{"formula": "CsNSe", "sg": "Amm2, #38", "xc": "PBEsol", "mean atomic volume [A^3/atom]": 26.4}
{"formula": "CoAl7", "sg": "Pmmm, #47", "case": "+1% biaxial strain in the (001) plane", "xc": "SevenNet-l3i5 (machine-learned potential)", "remark": "doubtful: it relaxed to a cell whose proportions differ from the given one's by over 8%", "mean atomic volume [A^3/atom]": 15.1}
{"formula": "HfPt6Si6", "sg": "P6/mmm, #191", "case": "at 5 GPa", "xc": "PET-OMat-S (machine-learned potential)", "mean atomic volume [A^3/atom]": 15.4}
{"formula": "layered hexagonal aluminum nitride", "sg": "P63/mmc, #194", "xc": "rev-vdW-DF2", "mean atomic volume [A^3/atom]": 9.9, "measured": "AlN (P63mc): volume 10.43 Å³/atom (diffraction)"}